DFT results

| formula | symmetry | case | theory | remark | result | observed |
|---|---|---|---|---|---|---|
| Mg5Y | P6/mmm | - | r2SCAN meta-GGA | - | electronic DOS in a window of about ±0.2 eV centered on the Fermi energy 0.509 states/eV per atom; total energy with respect to the Cmmm structure 40.84 meV/atom | - |
| PtS8Ti3 | P-3m1 | - | HSE06+D3(BJ) | doubtful: it includes the strain energy of another functional's geometry | ΔE_f -1.28 eV per atom | - |
| AlB2-type TiB2 | P6/mmm | - | r2SCAN meta-GGA | - | electronic DOS in a window of about ±0.2 eV centered on the Fermi energy 0.133 states/eV per atom | - |
| 2H-TaTe2 | - | - | optB88-vdW | - | electronic DOS in a window of about ±0.2 eV centered on the Fermi energy 0.992 states/eV per atom; relative energy (octahedral 1T polymorph taken as zero) -1.95 meV/atom | - |
| KO6PbTa2 | Fm-3m | +2% strain applied along the [110] axis | SevenNet-0 (machine-learned potential) | - | V/N 13.5 A^3/atom | - |
| Cd2S2SeTeZn2 | Amm2 | - | Stillinger-Weber (force field) | - | B_0 67 GPa | - |
| SrTiP2O8 | P-3m1 | - | MACE-MPA-0+D3(BJ) (machine-learned potential) | - | V/N 13.2 A^3/atom | SrTiP2O8 (C2/c): volume 12.90 Å³/atom (293 K, diffraction) |
| Co3Ge4Ni5 | P3m1 | - | revTPSS | - | calculated band gap 0.00 eV | - |
| Ag2Se3 | Immm | - | r2SCAN+SOC | - | calculated band gap 0.00 eV | - |
| Cu2CdGeSe2Te2 | Fmm2 | -2.4% uniaxial strain along [100], other dimensions held | DFT (PBEsol) | - | calculated band gap 0.00 eV | - |
| As2Cu2Hf2SiSn | P-4m2 | - | DFT (PBEsol) | - | C33 183.2 GPa; C44 71.06 GPa; VRH Poisson's ratio 0.265; v_L (polycrystal) 4.834 km s⁻¹; speed of sound (shear waves, polycrystal) 2.734 km s⁻¹; Debye temperature Θ_D from the average sound velocity 355.2 K | - |
| Al3GdPd2 | P6/mmm | - | HSE06 hybrid DFT | - | V/N 17.7 A^3/atom | volume 17.60 Å³/atom (diffraction) |
| GaIn3O16Ta4 | C2 | - | DFT (PBEsol) | - | CBM effective mass 1.02 mₑ | - |
| AsBi2Ga5Sb2 | I-4m2 | - | PET-OMat-S (machine-learned potential) | - | ΔE_f -0.08 eV per atom | - |
| BaCu2O3 | Cmmm | biaxially strained by +0.5% in the (001) plane | vdW-DF-C09 | - | electronic DOS in a window of about ±0.2 eV centered on the Fermi energy 0.302 states/eV per atom | - |
| Ag2V3 | I4/mmm | keeping the Ti3Ag2 lattice | PBEsol+SOC | - | electronic DOS in a window of about ±0.2 eV centered on the Fermi energy 0.983 states/eV per atom | - |
| Ga4GeSTe6 | P-3m1 | - | DFT-LDA | - | electronic DOS in a window of about ±0.4 eV centered on the Fermi energy 0.443 states/eV per atom | - |
| AsNi2Pd2Sb | P4mm | - | vdW-DF-cx | - | electronic DOS in a window of about ±0.2 eV centered on the Fermi energy 0.769 states/eV per atom | - |
| L10 FePt | - | - | HSE03 | - | magnetization M 1.80 μB per atom | net moment 1.7 μB/atom |
| Al4Pt3Ru | P4/mmm | - | LDA (VWN) | - | electronic DOS in a window of about ±0.2 eV centered on the Fermi energy 0.286 states/eV per atom | - |
| NbO10Ta2V | Cm | - | DFT (PBEsol) | doubtful | CBM effective mass 0.65 mₑ | - |
| CMgMn2 | R3m | - | DFT (PBEsol) | - | ΔE_f -0.02 eV per atom | - |
| GaInO3 | P61 | -3% [0001] uniaxial strain, lateral dimensions fixed | PET-MAD-S 1.6 (machine-learned potential) | - | total energy per atom referenced to zero strain 5.050 meV/atom; applied uniaxial stress (σ > 0 for tension) -3.347 GPa | - |
| Mo3Se6TaTe2 | Cm | - | rVV10 | - | calculated band gap 0.00 eV | - |